Computed values

180°-twisted PtS$_{2}$ bilayer with AbC AcB stacking, under a vertical pressure of 1 GPa, sites lettered from the bottom, anions in capitals
functional: DFT-LDA
remark: not checked against measurements
E$_{VBM}$ − E$_{vac}$ (top side): -5.727 eV
CBM energy referenced to the top-surface vacuum level: -4.868 eV

coherently strained In$_{0.5}$Ga$_{0.5}$P on GaAs(001), P atom (bonded to 2 Ga at 2.38 to 2.39 Å and 2 In at 2.52 to 2.53 Å; 6.3 Å into the In0.5Ga0.5P from the interface) in a stack
functional: PBEsol ΔSCF on HSE06 geometries
remark: atoms' shifts narrowly missed their lab check; one small model of the interface; the alloy is an ordered stand-in
P 2p binding energy shift relative to the average inside the In$_{0.5}$Ga$_{0.5}$P layer: 0.00 eV
P 2p XPS shift (initial-state part, referenced to the average peak position inside the In$_{0.5}$Ga$_{0.5}$P): 0.00 eV
final-state term of ΔE$_{B}$(P 2p) relative to the mean line in the In$_{0.5}$Ga$_{0.5}$P interior: 0.00 eV

gaseous Hf(C17H29)(C7H7) (C17H29 has SMILES CC(C)c1c[c-](C(C)C)c(C(C)C)c1C(C)C, C7H7 has SMILES C1=CC=C[CH-]C=C1), from the crystal with space group P21/c, 4 formula units per primitive cell, hypothetical packing copied from the Zr analogue
functional: rev-vdW-DF2
permanent dipole moment: 3.04 D
mean Hf-C bond length: 2.385 Å

amorphous InGaZnO_x (In/Ga/Zn molar ratio 3/2/1), O vacancy (charge +1; the missing O was bonded to 1 In, 1 Ga and 1 Zn; nearest metals Ga at 1.9 Å, Zn at 2.5 Å, In at 2.6 Å, In at 3.1 Å and Ga at 3.4 Å)
functional: HSE06 on r2SCAN geometries
remark: not checked against measurements; a learned potential made the glass; it may ionize in a larger cell; this form is never the stable one in HSE06
second-moment width √M$_{2}$ of the full In, Ga and H ESR hyperfine envelope: 106.0 mT
standard deviation of the full EPR spectrum due to In, Ga and H hyperfine splittings excluding the largest-contributing nucleus: 24.4 mT
spin delocalization (participation ratio, fraction of the ~170-atom cell): 0.026

wurtzite-phase AlN in which 25% of the cations are replaced by magnesium and 25% by zirconium, with the substituents filling neighboring basal cation layers one by one, stress-free, Al24Mg12Zr12N48 cell, single domain
functional: DFT-LDA
remark: the same calculation in r2SCAN+rVV10 missed its lab check
piezoelectric strain constant d$_{33}$: 14.5 pm/V
piezoelectric strain constant d$_{31}$: -6.2 pm/V
piezoelectric strain constant d$_{15}$: -8.4 pm/V
film piezoelectric modulus d33,f under substrate clamping, along c: 7.68 pm/V

amorphous indium gallium oxide with an atomic In:Ga ratio of 1:1, Ga atom (bonded to 4 O at 1.80 to 1.91 Å) (the higher in coupling of 2 such), defect-free, quenched sample 1
functional: LAK on r2SCAN geometries
remark: such values missed their lab check; a learned potential made the glass
⁷¹Ga quadrupole coupling constant (C_Q): -16.9 MHz

Cu$_{2}$O(100) model of the Cu native oxide, with 5.6 bridging OH sites per nm², reaction Mo(CO)6 → Mo(CO)5* + CO, 1.43 nm² cell, gas at 10 Pa
functional: transition-state theory on r2SCAN+rVV10
remark: this method missed its lab check on sticking probabilities
Arrhenius activation energy at 250 °C, relative to the adsorbed state: 0.86 eV
base-10 logarithm of the Arrhenius A factor for reaction from the adsorbed precursor state in s⁻¹ at 250 °C: 12.0
log10 k$_{fwd}$ (k$_{fwd}$ in s⁻¹, adsorbed reactant) at 250 °C: 3.7
log k$_{b}$ (base 10, backward reaction, s⁻¹) at 250 °C: 6.7
lg of the reactive collision probability at the surface at 250 °C: -8.7

gas-phase reaction ZnMe(NEtMe) → Zn(NEtMe) + Me
functional: PBE0-D3(BJ)
remark: the same calculation in ωB97M-V missed its lab check
enthalpy of bond dissociation at 298 K: 307.8 kJ mol⁻¹
reaction entropy at a temperature of 298 K and a pressure of 1 bar: 151 J/(mol K)

an isolated pair of neutral B and Bi atoms, lowest electronic state found, relative to the separate atoms
functional: scalar-relativistic PBE0
remark: not checked against measurements; lacks spin-orbit coupling, which matters here
interaction energy ΔE$_{int}$ at 1.4 Å: 8.605 eV
interaction energy ΔE$_{int}$ at 1.5 Å: 4.506 eV
interaction energy ΔE$_{int}$ at 1.6 Å: 1.837 eV
interaction energy ΔE$_{int}$ at 1.8 Å: -0.861 eV
interaction energy ΔE$_{int}$ at 2 Å: -2.055 eV

dissociative ionization of gaseous SnH$_{2}$Cl by electron impact to give rearranged SnHCl⁺, neutral H and 2 outgoing electrons
functional: CCSD(T)//ωB97X-D3(BJ)
remark: not checked against measurements
thermodynamic energy threshold E$_{thr}$ at 0 K: 10.11 eV

tetragonal (P42/nmc) ZrO2 with Ge on 12.5% of the cation sites, with the dopants clustered on neighbouring sites, stress-free, Zr28Ge4O64 cell
functional: HSE06 on r2SCAN+rVV10 geometries
remark: not checked against measurements
E$_{HOMO}$ − E$_{HOMO}$(polar Pca2_1 phase), anion-aligned: -0.14 eV
CBM position referenced to the CBM of the polar Pca21 phase, using anion alignment: -0.13 eV

Ir(111) surface with a 1/4 ML (2×2) oxygen overlayer in fcc hollow sites, surface Ir atom (bonded to O and 9 Ir, and to Sn of the adsorbate; 1.2 Å below the adsorbate-free surface's top heavy atom) beside intact adsorbed Sn(NMe2)4, coverage 0.98 per nm²
functional: r2SCAN+rVV10
remark: partly dissociated, with a bond stretched by over 18%
d(Ir–O): 2.13 Å
smallest bond length d(Ir–Ir): 2.61 Å
upper end of the Ir–Ir bond-length range: 2.90 Å
Ir–Sn bond length to the adsorbate: 2.67 Å

amorphous indium gallium oxide with an atomic In:Ga ratio of 1:5, O atom (bonded to 3 Ga at 1.89 to 1.91 Å) (the higher in coupling of 2 such), defect-free, quenched sample 1
functional: DFT (r2SCAN)
remark: such values missed their lab check; a learned potential made the glass
¹⁷O quadrupole coupling constant (C_Q): 5.99 MHz
η (EFG): 0.55

α-cristobalite SiO2(101) with 4.9 single silanols per nm², reaction O-H* + O-Hf(NEtMe)3* → (O)2Hf(NEtMe)2* + HNEtMe (later ligand exchange; following O-H* + Hf(NEtMe)4 → O-Hf(NEtMe)3* + HNEtMe; the grafted Hf is bonded to one O and one OH of the surface), 1.63 nm² cell
functional: RPBE//r2SCAN+rVV10
remark: r2SCAN+rVV10 missed its lab check on barriers
activation barrier relative to an intermediate: 0.01 eV
backward barrier from the adsorbed products: 0.29 eV
overall energy barrier including desorption (largest rise from any state to a later one): 0.08 eV

substitutional nitrogen impurity (N_O) in amorphous In-Ga-Zn-O of composition In:Ga:Zn = 1:2:1, at an O site originally bonded to Ga at 1.85 Å, Zn at 1.94 Å, In at 2.27 Å, Fermi level at the conduction band minimum, against ½N2 and ½O2
functional: DD-PBE0
remark: a learned potential made the glass; not checked against measurements, and a related check on crystals missed; one site in one model
formation energy at charge +1: 6.45 eV
formation energy at charge -1: 3.39 eV

an O vacancy holding one H in amorphous In-Ga-Zn oxide (In:Ga:Zn = 1:3:6), charge +1, with H bonded to Zn at 1.66 Å, Zn at 1.68 Å, and 2.78 Å from the nearest O
functional: DFT (r2SCAN)
remark: a learned potential made the glass; this method's wavenumbers just missed their lab check
highest H vibrational frequency in the harmonic approximation: 1469 cm⁻¹
net charge on H by Bader partitioning: -0.41 e

diamond cubic Si [Fd-3m], Ni on Si's site, charge -1, spin 1/2, about Cs symmetry, nucleus: Ni with 4 Si at 2.23 to 2.27 Å, part of the defect and with the most spin
functional: PBEsol on HSE06 geometries
remark: not checked against measurements; not the lowest state that a search found; the ground state is unsure
nickel-61 quadrupolar coupling constant C$_{Q}$: -32.8 MHz

isolated neutral O–Ge diatomic system, lowest electronic state found, relative to the separate atoms
functional: scalar-relativistic LDA
remark: not checked against measurements
interaction energy ΔE$_{int}$ at 0.15 Å: 8656.7 eV
interaction energy ΔE$_{int}$ at 0.2 Å: 4927.4 eV
interaction energy ΔE$_{int}$ at 0.25 Å: 3115.2 eV
interaction energy ΔE$_{int}$ at 0.3 Å: 2105.1 eV
interaction energy ΔE$_{int}$ at 0.35 Å: 1425.0 eV
interaction energy ΔE$_{int}$ at 0.4 Å: 983.2 eV

D024 HfPd$_{3}$ [P6$_{3}$/mmc]
functional: DFT (r2SCAN)
a: 5.621 Å
c-axis length: 9.227 Å
expt.: a = 5.595, c = 9.192 Å (diffraction)

Ta$_{2}$O$_{5}$ with an amorphous structure, reaction Ta-O + NH3 → Ta-NH2 + H-O of one molecule with one Ta-O bond, lowest found in a search over such bonds
functional: PBE0-D3(BJ) on r2SCAN+rVV10 geometries
remark: the same calculation in r2SCAN+rVV10 missed its lab check on reaction energies; a learned potential made the glass; the search is unsure in glasses with a metal; the attacked bond doesn't fully break
reaction energy relative to the gas-phase molecule and the pristine glass (negative = exothermic): -0.68 eV

bare Mo(110) surface, reaction Mo(NMe2)4 → C8H23MoN4* + H* (by C-H scission; Mo(NMe2)4 = tetrakis(dimethylamido)molybdenum) at a full inhibitor layer of acetylacetone (enol) (bound by Hacac → C5H7O2* + ½ H2; 3.3 per nm²), 1.54 nm² cell, gas at 10 Pa
functional: transition-state theory on rev-vdW-DF2//r2SCAN+rVV10
remark: not checked against measurements; an unconfirmed saddle; with estimated vibrations
Arrhenius activation energy at 250 °C, relative to the adsorbed state: 2.13 eV
log10 k$_{fwd}$ (k$_{fwd}$ in s⁻¹, adsorbed reactant) at 250 °C: -11.1
lg of the reactive collision probability at the surface at 250 °C: -24.8

gas-phase oxidative addition CoCp(CO) + CH4 → CoH(CH3)Cp(CO)
functional: r2SCAN-D4//ωB97X-D3(BJ)
remark: the same calculation in ωB97M-V missed its lab check on transition metals' reaction enthalpies; a species has a lower, rearranged form; a species is a high-lying singlet, not what would really form
H(products) − H(reactants) at 298 K: 7.6 kJ mol⁻¹

SiH3Cl adsorbed on Si-terminated tetragonal MoSi2(112) precovered with 19.4 Mo per nm², 1.24 nm² cell
functional: RPBE//rev-vdW-DF2
remark: the same calculation in rev-vdW-DF2 missed its lab check on clean surfaces; an adsorbed state may be short-lived; it may split as it lands; it binds differently on the clean surface
change in E$_{ads}$ with respect to the pristine surface (positive = less strongly bound): -0.44 eV

CsCl-type CuPd
functional: LAK
remark: not checked against measurements
ρ₀λ product (constant mean free path approximation): 11.0 ×10⁻¹⁶ Ω m²